First-principles data

* RbSbO<sub>2</sub> (space group C2/c): DFT (LDA) average volume per atom 19 A^3/atom
* Ta-Rh-Cu compound TaRhCu<sub>4</sub> (space group F-43m): PET-OMat-S (machine-learned potential) average volume per atom 13 A^3/atom
* potassium calcium lead bromide K<sub>2</sub>CaPbBr<sub>6</sub> (space group R3): LC-ωPBE+SOC average volume per atom 37 A^3/atom
* MgZn<sub>4</sub>SSe<sub>4</sub> (space group R3m), at 1.5 GPa: PET-OMat-S (machine-learned potential) average volume per atom 23 A^3/atom
* Au-Al compound AuAl (space group Pm-3m): DFT (LDA) average volume per atom 16 A^3/atom
* indium oxide In<sub>2</sub>O<sub>3</sub> (space group C2/m), -1.5% uniaxial strain along [100]: PBE0 average volume per atom 12 A^3/atom; vs expt.: unstrained In2O3 (R-3c): volume 12.61 Å³/atom (diffraction)
* LaPtIrGe2 (space group I-4m2): BLYP (remark: doubtful: it relaxed to a cell whose proportions differ from the given one's by over 8%) average volume per atom 21 A^3/atom
* Y-Au-In compound Y<sub>2</sub>Au<sub>2</sub>In (space group Cmmm): rev-vdW-DF2 average volume per atom 23 A^3/atom
* aluminum indium antimonide AlInSb<sub>2</sub> (space group P-4m2): DFT (r2SCAN) average volume per atom 32 A^3/atom
* Nb-Mn compound Nb<sub>4</sub>Mn (space group I4/m), +2% biaxial strain in the (001) plane: DFT (r2SCAN) average volume per atom 17 A^3/atom
* lithium scandium tin oxide LiScSn<sub>2</sub>O<sub>6</sub> (space group R3), +2.4% uniaxial strain along [0001]: rigid-ion Morse (force field) average volume per atom 12 A^3/atom
* sodium silver selenide NaAgSe (space group P6<sub>3</sub>/mmc): DFT (r2SCAN) average volume per atom 22 A^3/atom
* tin germanide SnGe (space group C2/m), at 2 GPa: DFT (PBEsol) average volume per atom 28 A^3/atom
* SiO2 (space group C2): BKS (force field) average volume per atom 18 A^3/atom; vs expt.: SiO2 (P3221): volume 12.54 Å³/atom (diffraction)
* A15 V3Sb (space group Pm-3n): hybrid DFT (HSE06) average volume per atom 14 A^3/atom; vs expt.: volume 15.07 Å³/atom (diffraction)
* Fe-Co-Zn compound Fe<sub>2</sub>CoZn (space group P4mm): hybrid DFT (HSE06) average volume per atom 12 A^3/atom
* As<sub>2</sub>S<sub>3</sub> (space group C2/m): SevenNet-0+D3(BJ) (machine-learned potential) average volume per atom 21 A^3/atom; vs expt.: As2S3 (P21/c): volume 23.14 Å³/atom (diffraction)
* LaCO (space group C2/m): DFT (r2SCAN) average volume per atom 17 A^3/atom
* ZnSiN<sub>2</sub> (space group R-3m): DFT (PBEsol) average volume per atom 9 A^3/atom
* Zr3NbPd2 (space group P4/mmm): DFT (PBEsol) average volume per atom 18 A^3/atom
* Be<sub>2</sub>SnGeAs<sub>4</sub> (space group I-4), +1% biaxial strain in the (001) plane: DFT (r2SCAN) average volume per atom 21 A^3/atom
* BiSbSe2Te (space group P21/m), at 1 GPa: r2SCAN+rVV10 average volume per atom 29 A^3/atom
* silver indium telluride AgInTe<sub>2</sub> (space group I-42d): DFT (r2SCAN) average volume per atom 34 A^3/atom; vs expt.: volume 33.02 Å³/atom (diffraction)
* SnZr2S3Se3 (space group P3m1): rVV10 average volume per atom 25 A^3/atom